{"compound": "CsTe₄", "space_group": "#14", "system": "I replacing Te (site 3 of 4), 1-in-32 replacement", "method": "HSE06", "theoretical largest energy gap near the Fermi level [eV]": 0.836, "theoretical gap between the highest occupied and lowest unoccupied levels [eV]": 0.000}
{"compound": "B₄P₃Sb", "space_group": "#38", "system": "neutral F at an interstitial site, 64-atom supercell, referenced to the pure elements", "method": "HSE06", "remark": "doubtful: it includes the strain energy of another functional's geometry", "formation energy E_f [eV]": 1.0}
{"compound": "La₃TiAlS₇", "space_group": "#173", "system": "Br replacing S (site 3 of 3), 1-in-14 replacement", "method": "HSE06", "remark": "doubtful", "spin polarisation near the Fermi level [%]": -3.28}
{"compound": "BaGe₇P₁₂", "space_group": "#148", "system": "Pb replacing Ge (6-fold site), with 7.14% lead", "method": "HSE06", "theoretical largest energy gap near the Fermi level [eV]": 1.339, "theoretical gap between the highest occupied and lowest unoccupied levels [eV]": 1.339, "experiment": "undoped BaGe7P12 (R-3): band gap 1.6 eV (powder, diffuse reflectance)"}
{"compound": "CaLaPTe", "space_group": "#160", "system": "(112̄0) slab, 6.5 Å thick film", "method": "r2SCAN+SOC", "remark": "doubtful: it includes the strain energy of another functional's geometry", "surface energy [J/m2]": 1.0}
{"compound": "CoNiCu₆", "space_group": "#156", "method": "PBEsol", "frequency of the lowest Γ-point optical mode (negative values denote imaginary frequencies) [cm⁻¹]": 45.71}
{"compound": "Rh₄Ni₅", "system": "slab model of the (100) surface, film thickness ~8 Å, {110}-oriented with respect to the parent cubic axes", "method": "HSE06", "net magnetization [μB per atom]": 1.1}
{"compound": "TeSe", "space_group": "#19", "system": "(001) slab, 11.2 Å thick film", "method": "HSE12s", "theoretical band gap [eV]": 1.1, "experiment": "bulk Se0.5Te0.5 (alloy, P3121): optical gap 0.75 eV (approximate, nominal composition, optical absorption)"}
{"compound": "TiFe₂Co₅", "space_group": "#139", "system": "(100) slab, 9.6 Å thick film", "method": "r²SCAN", "remark": "doubtful", "net magnetization [μB per atom]": 1.7}
{"compound": "SrAuCuGe₂", "space_group": "#119", "system": "(100) slab, 8.7 Å thick film", "method": "HSE06", "theoretical band gap [eV]": 0.0}
{"compound": "Na₂TaVSe₄", "space_group": "#187", "system": "(112̄0) slab, 3.5 Å thick film", "method": "PBEsol+SOC", "remark": "doubtful: it includes the strain energy of another functional's geometry", "surface energy [J/m2]": 0.7}
{"compound": "ordered Hf₀.₂₅Zr₀.₇₅O₂", "space_group": "#21", "system": "Sc replacing Zr (site 1 of 2), 1-in-12 replacement", "method": "PBEsol", "remark": "doubtful: the moment doesn't fit the electron count, so bands are partly filled on this k-mesh", "cell spin magnetic moment [μB]": 0.657, "maximum site-projected spin moment [μB]": 0.062}